formula  symmetry  system  lab value  functional  calculated smallest direct gap [eV]
SnS₂  I4̄2d  -  SnS2 (CdI2 type, P-3m1): smallest direct gap = 2.88 eV (single crystal, forbidden direct transitions, optical absorption)  HSE06@PBE  2.597
GeF₂  Fm3̄m  -  -  MS2  4.193
ordered In₀.₅Ga₀.₅Se  P6̄m2  -  -  PBE0  1.956
Zr₂HfO₆  P3̄m1  -  -  WC  3.660
InGa₂P₂As  Imm2  -2.4% axial strain in the [100] direction  -  r²SCAN  1.126
BiAlO3  P63/mmc  -  -  HSE06@PBE  2.824
TiSi2O6  C2  -  -  HSE  6.012
cryolite-type ScNa₃F₆  -  +1% (001) biaxial strain  -  r²SCAN  7.821
CdSSe4  Pmn21  -1.6% uniaxial strain along [100]  -  HSE06@PBE  1.297
wurtzite CuCl  -  -1.6% axial strain in the [11̄00] direction  unstrained CuCl (F-43m): band gap = 3.5 eV (direct, approximate)  GFN1-xTB (tight binding)  1.780
ordered Mg₀.₂₅Cd₀.₂₅Zn₀.₅S  P3m1  uniaxial strain ∥ [112̄0]: +1.5%, transverse dimensions constant  -  PBE+D3(BJ)  1.761
zinc-blende BP  F-43m  -2.4% biaxial strain in the (110) plane  BP (F-43m): smallest direct gap = 4.25 eV (film, photo- and electroreflectance)  GW (G0W0 from PBE)  3.989